Calculated properties

Within MS-PBEl, Sn3PtS7Te (R3m) is found to have a volume per atom of 24.9 Å³ per atom.
Within BEEF-vdW, NiAu2 (I4/mmm) is found to have a volume per atom of 16.0 Å³ per atom.
MoAlB4 (Immm) was studied in GGA-PBEsol, where its volume per atom equals 8.5 Å³ per atom.
Within vdW-DF2, In4Al2N3Sb3 (P3m1) is found to have a volume per atom of 25.3 Å³ per atom.
CdZn4Se4Te (Cm) was studied in HSE, where its volume per atom equals 25.4 Å³ per atom.
Within GGA-PBEsol, In2AlAs3 (P6_3mc) is found to have a volume per atom of 26.3 Å³ per atom.
Within PET-OMat-S (machine-learned potential), CrFePd8Au2 (Fmmm) (remark: not the ground state) is found to have a volume per atom of 15.3 Å³ per atom.
Zn2Hg2SeTe3 (P3m1) was studied in Stillinger-Weber (force field), where its volume per atom equals 29.6 Å³ per atom.
In experiments on unstrained TiCu2Al (Fm-3m), the volume is 13.66 Å³/atom (diffraction). TiCu2Al (Fm-3m) (-3% uniaxial strain along [110]) was studied in GGA-PBEsol, where its volume per atom equals 13.1 Å³ per atom.
Within HISS+SOC, CoCuW2P4 (P-3m1) is found to have a volume per atom of 13.6 Å³ per atom.
Ti3N2 (R-3c) was studied in r²SCAN, where its volume per atom equals 11.1 Å³ per atom.
Sr6SSe3Te2 (C2/m) was studied in r²SCAN, where its volume per atom equals 32.6 Å³ per atom.